Compound  Symmetry  System  lab value  Theory  Calculated bandgap [eV]
orthorhombic Cr2Ni  Fmmm, orthorhombic  -  -  HSEsol  0.00
trigonal YGa4AlN6  P3m1, trigonal  -  -  HSE06 hybrid DFT  3.04
orthorhombic InAl4P5  Imm2, orthorhombic  +6.75% shear, axes [100] and [001]  -  evGW@r2SCAN  2.01
monoclinic SrThBr6  C2/m, monoclinic  constrained to the CaThBr6 lattice  -  r2SCAN+rVV10  4.30
tetragonal GeSi3  P-4m2, tetragonal  -  -  HSE03  0.79
wurtzite indium phosphide  -  -2.4% [11-20] uniaxial strain  InP (P63mc): band gap 1.42 eV (nanostructure, 300 K, photoluminescence)  r2SCAN meta-GGA  1.01
orthorhombic WCo  Pmma, orthorhombic  -  -  PBEsol+DMFT  0.00
tetragonal InSbS2  P4/mmm, tetragonal  -  -  r2SCAN+D3(BJ)  0.00
cubic Ba2RuH6  Fm-3m, cubic  -  -  DD-PBE0  3.87
hexagonal W2GaC  P6_3/mmc, hexagonal  -  -  optB88-vdW  0.00
tetragonal TaVIr2  I-4m2, tetragonal  -  -  HSE06 hybrid DFT  0.00
Ca4N2ClI  P-6m2  at 4 GPa  -  r2SCAN meta-GGA  2.67
triclinic LiAgZnSiSe3Te  P1, triclinic  -  -  evGW0@PBEsol  1.86
B4P2AsSb  P-4m2  -3% uniaxial strain along [001]  -  HSE06 hybrid DFT  1.17
monoclinic LaBrI2  P2_1/m, monoclinic  -  -  r2SCAN meta-GGA  2.69
hexagonal TaNiP  P-6m2, hexagonal  -  -  HSE06 hybrid DFT  0.00